First-principles data

Calculations on hydroxyl topaz (Al2H2O6Si) (Pnma) with HSE06+D3 yield a calculated E_g^dir of 7.68 eV.
With hybrid DFT (HSE06), we obtain for Na2Ti3O7 (sodium titanium oxide) (P21/m) (remark: the highest polar mode's) a zone-center transverse-optic mode frequency ω_TO of 934 1/cm.
Calculations on α-Si2U with PBE0 yield an a of 3.927 Å and a unit cell dimension c of 14.695 Å. Experimentally, it has a = 3.922, c = 14.154 Å.
Calculations on cadmoindite (CdIn2S4) with AM05 yield a V/N of 22.9 Å³ per atom. In experiments on it, the volume is 22.48 Å³/atom (diffraction).